Calculated properties

PBEsol run on InAlSTe (space group Pm), -1% biaxial strain in the (001) plane finished: εs = 22.7
r2SCAN run on grossite (CA2) finished: εs = 8.7 [expt.: static permittivity 8.45 (powder, microwave dielectric measurement)]
r2SCAN run on K2MgH3F (space group Immm), (001) plane strained biaxially by +1% finished: εs = 7.1
PBEsol run on GeZr2O6 (space group Cm) finished: εs = 22.4
r2SCAN run on Al2SSe2 (space group Cc), (010) plane strained biaxially by +1% finished: εs = 8.1
PBEsol run on BaSrCdMoO6 (space group F-43m), in the BaSrZnMoO6 lattice finished: εs = 123.3
PBEsol run on Li6SbAs (space group P4/mmm), 1 + 1 superlattice (remark: doubtful) finished: εs = 24.6
r2SCAN run on Ba4PI4Br (space group C2/m) finished: εs = 8.5
r2SCAN run on La2ScAlO6 (space group P-6m2) finished: εs = 25.4
PBEsol run on Rb2SrCd2S4 (space group C2/m) finished: εs = 10.6
PBEsol run on ordered AlP0.4As0.6 (space group I-4m2) finished: εs = 11.2
r2SCAN run on BeCd2S2Se (space group Imm2) finished: εs = 9.5